Calculated properties

Q: What does SevenNet-l3i5 (machine-learned potential) give for intermetallic TaPd3Rh5 in Imm2 (remark: without LO-TO splitting)?
A: The highest Γ-point phonon frequency is 190 cm^-1.

Q: What does r2SCAN+D3(BJ) give for gamma-glycine (C2H5NO2) (at p = 2 GPa)?
A: The calculated lowest direct band-gap energy E_dir is 5.556 eV.
Measurements on C2H5NO2 (P31) at ambient pressure find an optical gap of 4.86 eV (UV-vis transmission).

Q: What does HSE06 hybrid DFT give for Lu2Si2S7 in C2/m?
A: The calculated bandgap is 2.57 eV.

Task: estimate the PET-MAD-S 1.6 (machine-learned potential) result for intermetallic Nb2Au3 in I4/mmm.
Answer: ΔH_f -0.15 eV atom⁻¹

Q: What does GGA-PBEsol give for NpO2 in Fm-3m?
A: The incompressibility is 221 GPa.
Experiment gives it a bulk modulus of 200 GPa (fluorite, high-pressure X-ray diffraction).

Task: estimate the GGA-PBEsol result for titanium palladium germanide (TiPdGe) in P-62m (-1% strain applied along the [1-100] axis).
Answer: atomic volume 15.2 Å³/atom
In the lab, unstrained TiPdGe (P-62m) shows a volume of 15.52 Å³/atom (293 K, diffraction).

Q: What does r2SCAN meta-GGA give for lithium lanthanum iron oxide (LiLa2FeO6) in R-3 (+0.75% strain applied along the [0001] axis) (remark: not the ground state; doubtful)?
A: The harmonic mean of the directional hole effective masses is 1.681 m_0.

Q: What does BLYP give for Bi2ScS4I in C2/m (remark: doubtful)?
A: The electron effective mass m* is 0.90 m_0.

Task: estimate the OFR2 result for TiSiP in P4/nmm (+1% uniaxial strain along [110]).
Answer: density of states N(E) averaged over approximately E_F ± 0.2 eV 0.358 states/eV per atom

Q: What does SevenNet-l3i5 (machine-learned potential) give for intermetallic LaCoRhPt3 in Imma (remark: not the ground state)?
A: The ΔH_f is -0.60 eV atom⁻¹.

Q: What does r2SCAN meta-GGA give for CoNi3PtGe in P3m1 (remark: doubtful: it includes the strain energy of another functional's geometry)?
A: The ΔH_f is -0.05 eV atom⁻¹.

Task: estimate the MACE-MPA-0 (machine-learned potential) result for intermetallic Co3Ag2Cu2 in C2/m (remark: without LO-TO splitting).
Answer: highest Γ-point phonon frequency 227 cm^-1